Simulation summary

* Ti3ZrBi2P2 (space group P-6m2), at 2.5 GPa: r2SCAN+SOC theoretical bandgap energy 0.00 eV
* monoclinic In2BAl5N8 (space group Cm): r2SCAN (remark: without LO-TO splitting) highest phonon wavenumber at q = 0 (without LO–TO splitting) 874 cm⁻¹
* cubic ScAgZnAl (space group F-43m), on the lattice of ScCuZnAl: r2SCAN ⟨dNN⟩ 2.705 Å, average nearest-neighbor distance at the 8-coordinate Ag site 2.705 Å
* monoclinic InSbTe2 (space group C2/m): HSE06 average nearest-neighbor distance at the 4-coordinate Te site 3.043 Å
* rhombohedral Ga2B2P3Sb (space group R3m), +1.5% biaxial strain in the (0001) plane: PBEsol average volume per atom 17.8 Å³/atom
* rhombohedral TaZrW2C3 (space group R3m): r2SCAN formation energy per atom -0.28 eV atom⁻¹
* Hf3TiN2 (space group Amm2), +1% biaxial strain in the (001) plane, other dimensions held: HSE06 theoretical bandgap energy 0.00 eV
* Cu7AgIn (space group Imm2): MACE-MPA-0 (machine-learned potential) (remark: without LO-TO splitting) highest phonon wavenumber at q = 0 (without LO–TO splitting) 194 cm⁻¹
* wurtzite cadmium telluride, +1.6% biaxial strain in the (10-10) plane: PBEsol electron band mass 0.06 m_e; vs measured: unstrained CdTe (cubic, F-43m): electron mass = 0.096 m_e
* orthorhombic MgHg2Zn2Se5 (space group C2221): PET-OMat-S (machine-learned potential) average volume per atom 27.0 Å³/atom
* orthorhombic Pd3Pt3NiSn (space group Amm2): MS-PBEl (remark: doubtful: it includes the strain energy of another functional's geometry) formation energy per atom -0.22 eV atom⁻¹
* monoclinic LuCrO4 (space group C2/c): r2SCAN DOS within ~0.4 eV of EF 0.240 states/eV per atom, spin polarisation in the vicinity of the Fermi level 99.99 %, highest spin magnetic moment among all atomic sites 1.020 μ_B
* hexagonal germanium dibromide (space group P63mc): MS2 theoretical direct gap Eg,dir 2.438 eV
* In4GaSb5 (space group R-3m): PET-MAD-S 1.6 (machine-learned potential) Voigt–Reuss–Hill shear modulus 24.84 GPa, VRH-averaged elastic modulus E 64.24 GPa, C11 82.95 GPa, C12 30.62 GPa, C13 41.68 GPa, C33 71.42 GPa
* Pd5CdSb (space group P4/mmm): PET-OMAD-S (machine-learned potential) incompressibility 148 GPa
* tetragonal LuCoGa5 (space group P4/mmm): PBEsol DOS within ~0.2 eV of EF 0.273 states/eV per atom
* monoclinic CsPH (space group C2/m): SCAN electron band mass 0.75 m_e
* tetragonal Ni2AuZn (space group I4/mmm): PET-OMat-S (machine-learned potential) incompressibility 155 GPa
* rhombohedral AgNi2IO6 (space group R3): vdW-DF-cx (remark: not the ground state) theoretical bandgap energy 0.33 eV
* hexagonal BaNbO3 (space group P63/mmc): r2SCAN DOS within ~0.4 eV of EF 0.211 states/eV per atom
* NbS (space group P63/mmc), started as wurtzite: MS-PBEl average volume per atom 18.8 Å³/atom; vs measured: NbS (P-6m2): volume = 15.55 Å³/atom (diffraction)
* cubic PrPd2In (space group Fm-3m): PBEsol DOS within ~0.2 eV of EF 2.401 states/eV per atom, average electron speed at the Fermi level 1.459 10⁵ m/s, spin polarisation in the vicinity of the Fermi level 75.38 %, highest spin magnetic moment among all atomic sites 1.878 μ_B
* anti-CdCl2-type Cs2O (space group R-3m), +3% biaxial strain in the (0001) plane: PBEsol average volume per atom 35.0 Å³/atom; vs measured: unstrained Cs2O (R-3m): volume = 33.10 Å³/atom (diffraction)
* tetragonal ScPt6Ga (space group P4/mmm): r2SCAN crystallographic density Dx 17.39 g/cm³, ⟨dNN⟩ 2.770 Å, a-axis lattice constant 3.954 Å, lattice constant c 7.851 Å, average nearest-neighbor distance at the 12-coordinate Ga site 2.773 Å